Computed values

Calculations on zinc blende gallium antimonide (uniaxial [111] strain of -1.5%) with PET-OMAD-S (machine-learned potential) yield a mean atomic volume of 28.3 Å^3/atom.
Calculations on SiSn (Amm2) with DFT-PBE yield a mean atomic volume of 27.9 Å^3/atom.
Calculations on HfSnS4 (P3m1) with PET-OMat-S+D3(BJ) (machine-learned potential) yield an arithmetic mean of the Voigt and Reuss shear moduli of 20.85 GPa, an isotropic Young's modulus in the Voigt–Reuss–Hill (VRH) scheme of 52.75 GPa, an elastic stiffness constant C11 of 137.6 GPa, an elastic stiffness constant C12 of 36.47 GPa, an elastic stiffness constant C13 of 9.40 GPa and an elastic stiffness constant C33 of 34.12 GPa.
With DFT-PBEsol, we obtain for NbVN2 (Pmm2) (remark: without LO-TO splitting) a highest Γ-point phonon frequency of 631 cm-1.
Experimentally, unstrained LiH (Fm-3m) has a volume of 8.16 Å³/atom (diffraction). With PET-OMAD-S (machine-learned potential), we obtain for lithium hydride (Fm-3m) (uniaxial [111] strain of +0.8%) a mean atomic volume of 7.8 Å^3/atom.
Calculations on LuYAl2O6 (P4/mmm) with PBEsol+U yield a mean atomic volume of 9.8 Å^3/atom.
Calculations on Pb2HfTiO6 (R3m) with DFT-PBEsol yield an average electron effective mass of 1.14 m₀.
With PBE+D3(BJ), we obtain for Ca2MgZn3O6 (R3) an average electron effective mass of 0.26 m₀.